Simulation summary

crystal; symmetry; system; method; result; lab value
Co2Cu3Ni3; Pm; -; DFT (PBEsol); "mean density of states in a window of roughly ±0.2 eV centred on EF 1.000 states/eV per atom; spin polarization near EF -66.45 %; maximum site-projected spin moment 1.703 μB"; -
RuNi3GeSi3; R3; -; DFT (PBEsol); average volume per atom 11.8 Å³ per atom; -
Mn2Co4AlGe; R-3m; -; PET-OMat-S (machine-learned potential); "Hill shear modulus 103.9 GPa; Hill-averaged Young's modulus 268.4 GPa; c11 377.4 GPa; c12 146.6 GPa; c13 120.7 GPa; c33 404.5 GPa"; -
Sc4Ru; R-3m; -; r2SCAN meta-GGA; "mass density 4.456 g/cm³; mean nearest-neighbour distance 2.694 angstrom; unit cell dimension a 4.936 angstrom; c-axis length 14.88 angstrom; mean radius of the first coordination shell around the scandium site 3.124 angstrom"; -
MgGa2Te4; P-42m; -; HSEsol; computed band-gap energy 1.34 eV; -
GaAl7Sb2As6; Pm; -; PET-OMAD-S (machine-learned potential); compression modulus 62 GPa; -
ε-triiron nitride; -; up-up-down-down spin configuration; DFT (PBEsol); "maximum site-projected spin moment 1.796 μB; ΔE vs. the FM-start solution 77.57 meV per Fe atom; mean density of states in a window of roughly ±0.4 eV centred on EF 1.185 states/eV per atom"; Fe3N (P6322): ordered moment 2 μB (powder, for Fe, SQUID magnetometry)
tetragonal rutile vanadium dioxide; -; uniaxial [110] strain of -0.75%; MACE-MPA-0 (machine-learned potential); average volume per atom 10.3 Å³ per atom; unstrained VO2 (P42/mnm): volume 9.77 Å³/atom (diffraction)